BaSr5SO3Te2 (Cm) was studied in HSE06 hybrid DFT, where its average volume per atom equals 26.2 Å3/atom. Within HSE06 hybrid DFT, GeSi4C5 (I-4) (in the SnSi4C5 lattice) is found to have a computed E_g (direct) of 2.980 eV. Within MACE-MPA-0 (machine-learned potential), InAl4P4As (R3m) (+2% uniaxial strain along [1-100], other dimensions held) is found to have an elastic strain energy of 4.086 meV per atom and a stress along the uniaxial loading direction (positive for tension) of 2.899 GPa. Within DFT-LDA, VMg2I6 (P-31m) is found to have a net magnetization of 0.33 Bohr magnetons per atom. Ga2WV3C2 (P3m1) was studied in HSE06 hybrid DFT, where its density of states within about 0.2 eV of the Fermi energy equals 0.397 states/eV per atom. Within DD-PBE0, SnGeSeTe (P21/m) (+2% [010] uniaxial strain) (remark: doubtful: the step to a band edge, which was taken from another method's bands, may not hold here) is found to have a computed E_g (direct) of 0.676 eV. β-MoGe2 (I4/mmm) was studied in rVV10, where its density of states within about 0.2 eV of the Fermi energy equals 0.305 states/eV per atom and its Fermi velocity averaged over the Fermi surface equals 3.700 10⁵ m/s. Within DFT (PBEsol), CdCoSnSe4 (I-4) (remark: not the ground state; without LO-TO splitting) is found to have a highest Γ-point phonon frequency of 250 1/cm. In3N2As (P3m1) was studied in DFT (PBEsol), where its wavenumber of the lowest-lying optical phonon at the Brillouin zone centre (negative if imaginary) equals 23.08 1/cm. TiAgNaRb2Se4 (C222) was studied in DFT (PBEsol), where its average volume per atom equals 30.4 Å3/atom. Y4BiAsO4 (Cmmm) was studied in MACE-MPA-0 (machine-learned potential), where its E_f equals -2.75 eV/atom. Within M06-2X, CuBa4LiC2O10 (I-42m) (+0.75% [100] uniaxial strain) is found to have a computed E_g (direct) of 6.559 eV. RuW2Ti (Immm) was studied in optB88-vdW, where its average volume per atom equals 15.4 Å3/atom. body-centered tetragonal In (biaxial ε_∥ = +3%, (100) plane) was studied in HISS, where its computed band gap E_g equals 0.00 eV. Experiment gives unstrained In (I4/mmm) a band gap of 0 eV (a metal, no gap). Within PET-OMAD-S (machine-learned potential), tetragonal zircon VBiO4 (+2.25% biaxial strain parallel to (001), zero out-of-plane strain) (remark: without LO-TO splitting) is found to have a highest Γ-point phonon frequency of 821 1/cm. When unstrained VBiO4 (I41/amd) is measured, the highest zone-centre phonon is 858 cm⁻¹ (Raman). Within DFT (PBEsol), Mo8NbTa (Cmmm) (remark: without LO-TO splitting) is found to have a highest Γ-point phonon frequency of 268 1/cm. Ga2In3P4As (Imm2) (biaxial ε_∥ = -1%, (001) plane) was studied in HSE06 hybrid DFT (remark: without LO-TO splitting), where its highest Γ-point phonon frequency equals 362 1/cm. paramontroseite VO2 (Pnma) (+1.2% biaxial strain in the (010) plane) was studied in SevenNet-0 (machine-learned potential), where its wavenumber of the lowest-lying optical phonon at the Brillouin zone centre (negative if imaginary) equals 44.58 1/cm. Within HSE06 hybrid DFT, VSi5C6 (P3m1) is found to have an average volume per atom of 10.5 Å3/atom. Within r2SCAN meta-GGA, Ga2S2Te (I41md) (-1.5% [100] uniaxial strain) is found to have a cell length c of 10.26 Å, a calculated density of 4.261 g/cm^3, an avg. NN distance r_NN of 2.348 Å, a minimum first-shell distance around Te of 2.551 Å, a d_max from Te to its first coordination shell of 2.562 Å and a mean strain normal to the load axis of 0.277 %. Zn2V6C (I4/mmm) was studied in DFT (PBEsol), where its wavenumber of the lowest-lying optical phonon at the Brillouin zone centre (negative if imaginary) equals 85.38 1/cm. Within HSE06 hybrid DFT, Ga4BP4Sb (R3m) (at 9 GPa) is found to have an average volume per atom of 18.4 Å3/atom. AgPd3Hf2 (P4mm) was studied in MS2 (remark: doubtful: it includes the strain energy of another functional's geometry), where its E_f equals -0.66 eV/atom. Within r2SCAN+SOC, Zn2LaSb (P4/mmm) is found to have a density of states within about 0.2 eV of the Fermi energy of 0.430 states/eV per atom and a Fermi velocity averaged over the Fermi surface of 6.136 10⁵ m/s.